DFT results

Y$_{4}$Hf$_{3}$ZrPb$_{4}$ (#12)
functional: HISS
volume: 26.6 Å³ per atom

Ca3Zn (Pm-3m)
functional: vdW-DF3-opt1
volume: 30.2 Å³ per atom

Ca6Mg3AgAu2 (Cmmm)
functional: r2SCAN
volume: 27.4 Å³ per atom

TiSiC$_{2}$ (#160), 12 GPa
functional: PET-OMat-S (machine-learned potential)
volume: 11.2 Å³ per atom

RbKS5 (Cm)
functional: PBEsol
volume: 30.1 Å³ per atom

Ca$_{3}$Ag$_{2}$Al (#65)
functional: HSE06
volume: 26.0 Å³ per atom

MgZr$_{3}$N (#47), 12 GPa
functional: PBEsol
volume: 16.9 Å³ per atom

Zr$_{2}$In$_{2}$N (#166)
functional: MACE-MPA-0 (machine-learned potential)
volume: 19.4 Å³ per atom

HfV$_{2}$O$_{4}$ (#74)
functional: MACE-MPA-0 (machine-learned potential)
volume: 10.9 Å³ per atom

VPd (#129)
functional: optPBE-vdW
volume: 14.5 Å³ per atom

Ba$_{4}$Pt (#221)
functional: vdW-DF-C09
volume: 45.6 Å³ per atom

zinc germanium arsenide (#115)
functional: r2SCAN+rVV10
volume: 22.3 Å³ per atom
expt.: ZnGeAs2 (I-42d): volume 22.40 Å³/atom (diffraction)

LiCd$_{2}$InTe$_{2}$Se$_{2}$ (#42)
functional: PET-MAD-S 1.6+D3(BJ) (machine-learned potential)
volume: 30.0 Å³ per atom

Pt$_{4}$S$_{2}$SeOTe$_{4}$ (#8)
functional: optPBE-vdW
volume: 21.7 Å³ per atom

HfFeGa5 (P4/mmm), -3.6% uniaxial strain along [100]
functional: PET-OMAD-S (machine-learned potential)
volume: 15.3 Å³ per atom

Ra$_{2}$ZnWO$_{6}$ (#225)
functional: r2SCAN
volume: 14.0 Å³ per atom